r2SCAN+rVV10 run on Sr2CoWO6 (I4/m) (remark: not the ground state) finished: mean atomic volume = 12 Å3/atom; vs observed: Sr2CoWO6 (P21/c): volume = 12.39 Å³/atom (diffraction)